{"compound": "GaAlO3", "space_group": "R3c", "system": "+1.2% biaxial strain in the (0001) plane", "method": "PBE0@PBE", "theoretical Eg [eV]": 6.19, "lab value": "GaAlO3 (alloy, R-3c): band gap = 6.45 eV (film, XPS energy-loss onset)"}
{"compound": "GeSi₂", "space_group": "P-3m1", "system": "(0001) biaxial strain, ε = +1%", "method": "DFT (LDA)", "direction-averaged hole mass mh (harmonic mean) [m_0]": 0.219, "E_strain [meV atom⁻¹]": 2.680, "average in-plane stress (tensile positive) [GPa]": 2.085}
{"compound": "SrSc₂HfO₆", "space_group": "R32", "method": "DFT-PBEsol", "lowest zone-centre optic mode frequency (negative when imaginary) [1/cm]": -214.9}
{"compound": "MoNi₂Al", "space_group": "Fm-3m", "method": "PET-OMat-S (machine-learned potential)", "bulk elastic modulus [GPa]": 191}
{"compound": "VZr2N3", "space_group": "I4/mmm", "system": "on the lattice of HfZr2N3", "method": "DFT-PBEsol", "D(E) averaged from about 0.2 eV below to about 0.2 eV above EF [states/eV per atom]": 0.560, "spin polarization near the Fermi level [%]": 38.21, "largest local spin magnetic moment μ_spin [Bohr magnetons]": 1.382}
{"compound": "InCr₃O₄Cl₄", "system": "two-dimensional structure", "method": "DFT-PBEsol", "remark": "doubtful", "electron affinity [eV]": 4.55}
{"compound": "Cu₂BiSbTe₄", "space_group": "P2₁/m", "method": "PBE+D3(BJ)", "formation energy from the elements [eV atom⁻¹]": -0.04}
{"compound": "SnWO₅", "space_group": "Cc", "method": "DFT-PBEsol", "remark": "doubtful", "conduction-band effective mass [m_0]": 1.45}